DFT results

Zr5RuCo4(110) surface (P4/mmm), 6.7 Å thin film | r²SCAN+rVV10 | electron work function: 4.1 eV
Cs2AgGaCl6 (Fm-3m) | PBEsol | formation energy from the elements: -1.4 eV per atom
KNa2P(010) surface (Pmmn), 12.8 Å thin film | HSE06 | γ_surf: 0.3 J/m²
Y3Ru2Au (P4/mmm) | MS0 (remark: doubtful: it includes the strain energy of another functional's geometry) | formation energy from the elements: -0.6 eV per atom
high-temperature BaSiO3 | r2SCAN | unit-cell parameter a: 4.589 Å | unit-cell edge length b: 5.617 Å | c lattice constant: 12.48 Å; vs measured: a = 4.585, b = 5.619, c = 12.45 Å (powder XRD, on the paper's own axes)
Cu2ZnGeTeSe3 (P1) | r2SCAN | alloy formation enthalpy from the I-4 parent compounds Cu2ZnGeTe4 and Cu2ZnGeSe4: 12.83 meV per atom
GeRhTe3 (R-3), ultrathin sheet, 3 ML | HSE06+D3 | avg. NN distance rNN: 2.566 Å | out-of-plane distance between the outermost atoms: 16.82 Å | average layer-to-layer distance: 6.781 Å
ZrAu3 (Pmmn), neutral gold vacancy (site 1 of 2), simulation box of 32 atoms | r2SCAN | mean density of states in a window of roughly ±0.4 eV centred on EF: 0.450 states/eV per atom
LaPtAu3 (Imm2) | optB88-vdW | mean density of states in a window of roughly ±0.4 eV centred on EF: 0.411 states/eV per atom
V9Cu (Cmmm) | PBEsol | V/N: 13 Å³/atom
Pb4SnS5(110) surface (I4/m), 19.7 Å thin film | r²SCAN+rVV10 | calculated band gap Eg: 0.6 eV; vs measured: bulk Pb0.8Sn0.2S (alloy, Pnma): band gap 1.22 eV (295 K, diffuse reflectance)
PtSbS (P213), neutral platinum vacancy, simulation box of 24 atoms | TM | mean density of states in a window of roughly ±0.4 eV centred on EF: 0.340 states/eV per atom
BaFeRhAs2 (I-4m2) | r2SCAN | unit-cell parameter a: 4.007 Å | c lattice constant: 12.82 Å | D_calc: 7.197 g/cm^3 | avg. NN distance rNN: 2.586 Å | minimum interatomic distance: 2.375 Å
La2Au4Ga3Al (C222) | r2SCAN | mean density of states in a window of roughly ±0.4 eV centred on EF: 0.460 states/eV per atom
BiSb2GaTe6 (P1), neutral antimony vacancy (site 1 of 2), simulation box of 30 atoms | LDA | calculated largest gap near EF: 0.252 eV | calculated electronic gap between occupied and empty levels: 0.000 eV
PbBiO2F (P21/m), Li substituting for Pb, 1 in 6 | LDA (remark: doubtful: it includes the strain energy of another functional's geometry) | energy of substitution: 0.2 eV